Computed values

Compound  Symmetry  Method  Remark  Result  expt.
Br10Pd3Rb4  I4/mmm, tetragonal  r²SCAN+rVV10  -  energy of formation -1.18 eV/atom  -
NiCu2  Cm  r2SCAN  -  states at the Fermi level per eV per atom of its element (Ni 3d) 1.02; states at the Fermi level per eV per atom of its element (Cu 3d) 0.10  -
MnNi2Pt8  C2/m  r2SCAN  -  states at Fermi level with spin-orbit coupling 0.86 per eV per atom; cohesive energy with spin-orbit coupling 5.07 eV/atom  -
Ir3LaSi7  R-3c, rhombohedral  r2SCAN  -  mean Bader basin volume (La) 18.0 Å³; mean Bader basin volume (Ir) 21.4 Å³; mean Bader basin volume (Si) 13.0 Å³  -
Zr3C2Bi  P63/mmc  r2SCAN  metallic, and in good metals electrons carry most of the heat  bulk over shear modulus 1.77; longitudinal sound speed 5.57 km/s; transverse sound speed 3.16 km/s; mean sound speed 3.52 km/s; Debye temperature 409 K; minimum lattice thermal conductivity 1.0 W/(m K)  -
O4SrV2  Pmmn, orthorhombic  r²SCAN+U shifted to the HSE06 gap  -  calculated onset above band gap 0.29 eV; onset of direct absorption at 10 per μm 2.94 eV; direct absorption at 589 nm 0.00 per μm; efficiency of an ideal solar cell 0.5 μm thick by direct absorption 6.5 %  -
Co2F7K2Na  C2, monoclinic  r²SCAN+U shifted to the HSE06 gap  -  onset of direct absorption at 1 per μm 6.10 eV; calculated onset above band gap 0.99 eV; onset of direct absorption at 10 per μm 7.22 eV; direct absorption at 589 nm 0.00 per μm; efficiency of an ideal solar cell 0.5 μm thick by direct absorption 0.0 %  -
Cs2NpS4U  P2/m, monoclinic  r²SCAN+rVV10  -  states at the Fermi level per eV per atom of its element (U 6d) 0.33; states at the Fermi level per eV per atom of its element (U 5f) 0.32; states at the Fermi level per eV per atom of its element (Np 6d) 0.24; states at the Fermi level per eV per atom of its element (Np 5f) 0.047; states at the Fermi level per eV per atom of its element (S 3p) 0.031  -
O4TiZn2  Fd-3m, cubic  r2SCAN  -  bulk modulus 185 GPa  O4TiZn2 (alloy, Fd-3m): bulk modulus 162 GPa (synchrotron XRD in a diamond-anvil cell)
Ba3CdTi2O8  P-3m1  r2SCAN  -  nearest neighbours (Ti–O) 1.78 Å; nearest neighbours (Cd–O) 2.28 Å; nearest neighbours (Ba–O) 2.44 Å  -
Rh9Sb3Si2Y3  P-62m, hexagonal  r2SCAN  -  colour CIELAB (L*) 77; colour CIELAB (a*) 0.00; colour CIELAB (b*) 4; colour CIELAB (C*) 4  -
AlAu5In2  Cm, monoclinic  r2SCAN  -  mean Bader charge (Au) -0.70 e; mean Bader charge (In) 0.77 e; mean Bader charge (Al) 1.95 e  -
As4Fe3Ni  Pm, monoclinic  r2SCAN  -  elastic constant (C46) -3.2 GPa  -
Co2Ga2V3  R-3m, rhombohedral  r2SCAN  -  electrons per atom (filled shells, Ga 4p) 2.7; band centre from the Fermi level (filled shells, Ga 4p) -3.47 eV  -
Ba7CuFe6F34  C2/m  r²SCAN+U  -  energy above hull 0.0 meV/atom; density 4.58 g/cm³  -
La2FeAuN  P4/mmm  r2SCAN  -  states at the Fermi level per eV per atom of its element (La 5d) 0.71; states at the Fermi level per eV per atom of its element (La 4f) 0.090; states at the Fermi level per eV per atom of its element (Fe 3d) 0.43; states at the Fermi level per eV per atom of its element (Au 5d) 0.095; states at the Fermi level per eV per atom of its element (N 2p) 0.044  -
AuGe2In3Yb3  P-62m, hexagonal  r2SCAN  -  field gradient Vzz (In) -9.09 ×10²¹ V/m²; field gradient's asymmetry (In) 0.12; quadrupole coupling size (In) 170 MHz; highest NQR line (In) 28.3 MHz; field gradient Vzz (Ge) -12.6 ×10²¹ V/m²; field gradient's asymmetry (Ge) 0.00  -
YAu8Al2  C2/m  r2SCAN  -  field gradient Vzz (Y) -4.05 ×10²¹ V/m²; field gradient's asymmetry (Y) 0.09; field gradient Vzz (Al) -1.13 ×10²¹ V/m²; field gradient's asymmetry (Al) 0.80; quadrupole coupling size (Al) 4.01 MHz; highest NQR line (Al) 1.10 MHz  -
Li2Ni3O8Te  C2/m, monoclinic  r²SCAN+U  -  mean electron mass 3.00 m_e  -
C4H10N2O2  Pnma, orthorhombic  r²SCAN+rVV10  -  hole mass (along b) 2.1 m_e; hole mass (along c) 4.2 m_e  -
AlPt2V  P4/mmm, tetragonal  r2SCAN  -  sizes of spin moments (with spin-orbit coupling, V) 1.84 μB  -
Br3Fr4I  Cmmm, orthorhombic  r²SCAN + SOC  -  valence spin splitting 0.00 meV; valence spin splitting coefficient α 0.00 eV Å; conduction spin splitting 0.00 meV; conduction spin splitting coefficient α 0.00 eV Å  -
CoNi3Sc2  R-3m, rhombohedral  r2SCAN  -  field gradient Vzz (Sc) 0.50 ×10²¹ V/m²; field gradient's asymmetry (Sc) 0.00; quadrupole coupling size (Sc) 2.66 MHz; highest NQR line (Sc) 0.571 MHz; field gradient Vzz (Co) 1.87 ×10²¹ V/m²; field gradient's asymmetry (Co) 0.00  -
CaPb3  Pm-3m  r2SCAN  -  absorption of a small sphere in water (400 to 700 nm) 11 μm²/μm³; absorption of a small sphere in water (700 to 1350 nm) 1.6 μm²/μm³  -
Ge2NbSb2Zr  P4mm, tetragonal  r2SCAN  -  interband ε2 (0.5 eV) 26; interband ε2 (0.75 eV) 19; interband ε2 (1 eV) 15; interband ε2 (1.25 eV) 15; interband ε2 (1.5 eV) 12; interband ε2 (2 eV) 20  -
Rb3MnSc3Te8  R-3m  r²SCAN+rVV10  -  net moment 0.22 μB/atom  -
C22H10N8PtS8  P-1, triclinic  r²SCAN+rVV10  -  mean Bader basin volume (Pt) 20.9 Å³; mean Bader basin volume (C) 10.0 Å³; mean Bader basin volume (N) 18.6 Å³; mean Bader basin volume (H) 7.3 Å³; mean Bader basin volume (S) 22.4 Å³  -
As2Se3  R-3m, rhombohedral  r²SCAN+rVV10 shifted to the HSE06 gap  -  refractive index at 589 nm (across c) 6.14; refractive index at 589 nm (along c) 6.15  As2Se3 (amorphous): refractive index 2.796 (at 4000 nm); As2Se3 (phase not stated): refractive index 2.9 (single crystal, at 20000 nm, along c)
AtHLi2O  Pnma, orthorhombic  r²SCAN shifted to the HSE06 gap  -  refractive index at 589 nm (along a) 1.80; refractive index at 589 nm (along b) 1.79; refractive index at 589 nm (along c) 1.85  -
HfInNTi2  P4/mmm, tetragonal  r2SCAN  -  reflectance (450 nm) 52 %; reflectance (550 nm) 54 %; reflectance (633 nm) 43 %; reflectance (650 nm) 43 %  -
MgZnMnF6  P-31c  r²SCAN+U  -  elastic constant (C11) 160 GPa; elastic constant (C12) 82.0 GPa; elastic constant (C13) 75.6 GPa; elastic constant (C33) 108 GPa; elastic constant (C44) 49.7 GPa; elastic constant (C15) 5.9 GPa  -
BCaGa2Ni2  P4/mmm, tetragonal  r2SCAN  -  energy of formation -0.40 eV/atom  -